Simulation summary

## Bi2O2S [P-3m1, no. 164], +2% biaxial strain in the (0001) plane, other dimensions held
DD-r²SCANH results
calculated VBM–CBM gap: 2.4 eV

## Sr4Zn3HgAs4 [P1, no. 1]
PBE0 results
calculated VBM–CBM gap: 1.4 eV

## LaYO3 [R-3, no. 148]
LAK results
calculated VBM–CBM gap: 4.6 eV

## HfSi3C4 [P-4m2, no. 115]
GW (G0W0 from PBE) results
calculated VBM–CBM gap: 1.1 eV

## Cd2SiTe4 [I-42m]
HLE17 results
calculated VBM–CBM gap: 1.9 eV

## Ti3In [I4/mmm, no. 139], +2% uniaxial strain along [001], other dimensions held
DFT (LDA) results
calculated VBM–CBM gap: 0.0 eV

## KLiZnSe2 [I-4m2, no. 119]
r²SCAN0 results
calculated VBM–CBM gap: 3.9 eV

## BaBi2S4 [R-3m, no. 166]
r²SCAN+rVV10+SOC results
calculated VBM–CBM gap: 0.6 eV

## Hf4Al2CB [P-3m1]
DFT (r2SCAN) results
calculated VBM–CBM gap: 0.0 eV

## KB2SbO6 [R-3, no. 148]
DD-r²SCANH results
calculated VBM–CBM gap: 7.8 eV

## B7N4As3 [I-4m2, no. 119], on the lattice of B7N4P3
hybrid DFT (HSE06) results
calculated VBM–CBM gap: 0.5 eV

## GaAlB2N4 [R3m, no. 160], +1% biaxial strain in the (0001) plane
hybrid DFT (HSE06) results
calculated VBM–CBM gap: 4.1 eV

## Ti2RuRh [Fm-3m, no. 225]
HSEsol results
calculated VBM–CBM gap: 0.0 eV

## TaZr2Ge6 [C222, no. 21]
hybrid DFT (HSE06) results
calculated VBM–CBM gap: 0.0 eV

## In2Ga3P3S3 [Pmm2, no. 25]
AM05 results
calculated VBM–CBM gap: 1.1 eV

## γ-InSe [R3m], +3.38% shear strain between [1-100] and [11-20]
DFT (LDA) results
calculated VBM–CBM gap: 0.2 eV
experiment: unstrained InSe (layered bulk crystal, polytype not specified, R3m): band gap 1.35 eV (optical transmission)